DFT results

| Formula | Symmetry | System | observed | Functional | Average volume per atom [Å³ per atom] |
|---|---|---|---|---|---|
| IrCo4Al5 | P4/mmm | - | - | PET-OMat-S (machine-learned potential) | 12.1 |
| ScGaAl2N4 | Pm | Pm order with 46% unlike pairs | - | HSE | 11.6 |
| C8H7BrO2 | P-1 | - | volume 10.70 Å³/atom (173 K, diffraction) | r²SCAN+D3(BJ) | 10.4 |
| Fe7Ni2 | P-31m | - | - | r²SCAN | 11.8 |
| La2AlSi2 | Immm | - | - | GAM | 21.1 |
| ordered Mg0.5Hg0.5S0.75Se0.25 | R3m | - | - | DFT-LDA | 24.1 |
| MgAu5Ag2 | I4/mmm | under biaxial strain of +0.75% in the (100) plane | - | r²SCAN | 17.4 |
| CaTi2O4 | Cmcm | +0.5% biaxial strain in the (001) plane | unstrained CaTi2O4 (Cmcm): volume 10.87 Å³/atom (diffraction) | GGA-PBEsol | 10.6 |
| Mg4GaSn5 | P4/mmm | uniaxial strain ε = +3% along [110] | - | MS-PBEl | 23.6 |
| Ni3S2 (nickel subsulfide) | Cmcm | - | Ni3S2 (R32): volume 13.50 Å³/atom (diffraction) | r²SCAN | 12.0 |
| Hf2AuAs4 | P-4m2 | - | - | PET-MAD-S 1.6 (machine-learned potential) | 19.4 |
| PbSnZnTe3 | I4mm | - | - | GGA-PBEsol | 29.4 |
| MgAl2SnO6 | P-3m1 | - | - | PBEsol+D3 | 10.9 |
| Ti3MoC4 | I4/mmm | - | - | PET-OMAD-S (machine-learned potential) | 9.9 |
| LiVPO5 | Aem2 | - | - | r²SCAN | 10.8 |
| ZnMoF6 | P4/mmm | P4/mmm ordering, 67% unlike pairs | - | PET-OMat-S (machine-learned potential) | 16.8 |